Calculated properties

AgSnF₃ (silver tin fluoride) in P1
functional: DFT (PBEsol)
remark: without LO-TO splitting
highest optical phonon frequency at Γ: 420 cm-1

SiC in Cmmm, at 9 GPa
functional: BEEF-vdW
remark: doubtful: the k-mesh, or the interpolation on it, may be too coarse; without LO-TO splitting
highest optical phonon frequency at Γ: 1454 cm-1
observed: SiC (3C (zinc blende), F-43m) at ambient pressure: highest zone-centre phonon 797.5 cm⁻¹ (292 K, FTIR reflectance)

AgCd2AlS4 in I-42m
functional: DFT (PBEsol)
remark: without LO-TO splitting
highest optical phonon frequency at Γ: 422 cm-1

ZrSi₂C₃ in Imm2
functional: PET-OMat-S (machine-learned potential)
remark: without LO-TO splitting
highest optical phonon frequency at Γ: 774 cm-1

Al₂ZrSr₂BaO₉ in P3̄m1, (0001) plane strained biaxially by +0.5%
functional: DFT (PBEsol)
remark: without LO-TO splitting
highest optical phonon frequency at Γ: 760 cm-1

MgNa₂SiS₄ in I4̄2m
functional: MACE-MPA-0 (machine-learned potential)
remark: without LO-TO splitting
highest optical phonon frequency at Γ: 497 cm-1

V₅Pd intermetallic in Cmmm
functional: PET-MAD-S 1.6 (machine-learned potential)
remark: without LO-TO splitting
highest optical phonon frequency at Γ: 269 cm-1

Zr₅Ru₃ intermetallic in P4/mmm, -0.75% axial strain in the [110] direction
functional: hybrid DFT (HSE06)
remark: without LO-TO splitting
highest optical phonon frequency at Γ: 263 cm-1

Zr2VB4 in Immm, +2.4% biaxial strain in the (001) plane
functional: DFT (r2SCAN)
remark: without LO-TO splitting
highest optical phonon frequency at Γ: 879 cm-1

HfZrTiS₆ (hafnium zirconium titanium sulfide) in Cm, -1.2% axial strain in the [010] direction
functional: r²SCAN+D3(BJ)
remark: without LO-TO splitting
highest optical phonon frequency at Γ: 357 cm-1

ε-SnCu₃ in Pmmn, applied [010]–[100] shear of +3%
functional: DFT (PBEsol)
remark: without LO-TO splitting
highest optical phonon frequency at Γ: 226 cm-1

BeHg₃SeTe₃ in Pmm2
functional: DFT (r2SCAN)
remark: without LO-TO splitting
highest optical phonon frequency at Γ: 437 cm-1